Computed values

hexagonal nickel sulphide, +2% biaxial strain in the (0001) plane, other dimensions held
functional: DFT (PBE)
density of states within about 0.2 eV of the Fermi level: 0.665 states/eV per atom
mean Fermi velocity: 3.540 10⁵ m/s

TiNbN2 (space group P-6m2)
functional: DFT (PBEsol)
density of states within about 0.2 eV of the Fermi level: 0.465 states/eV per atom
mean Fermi velocity: 3.665 10⁵ m/s

ZnAl (space group R-3m), +2% biaxial strain in the (0001) plane
functional: WC
density of states within about 0.2 eV of the Fermi level: 0.319 states/eV per atom
mean Fermi velocity: 14.11 10⁵ m/s

LiRuIn2 (space group Fm-3m), +1.5% biaxial strain in the (110) plane
functional: SevenNet-0 (machine-learned potential)
volume: 17.7 Å³ per atom
experiment: unstrained LiRuIn2 (Fm-3m): volume 16.69 Å³/atom (diffraction)

ordered Hf0.5Ti0.5O2 (space group Cm), +1% uniaxial strain along [010]
functional: DFT (PBE)
longest distance from O to its first shell of neighbours: 2.359 Å
mean transverse strain: -0.268 %

SbNbC2, sheet, on the lattice of SbVC2
functional: rev-vdW-DF2
remark: doubtful
ionization potential: 6.31 eV

BaAlGeH (space group P3m1)
functional: DFT (r2SCAN)
energy of formation: -0.62 eV per atom

gallium monosulfide (space group R-3m)
functional: DFT-LDA
bulk modulus: 37 GPa
experiment: GaS (P63/mmc): bulk modulus 37 GPa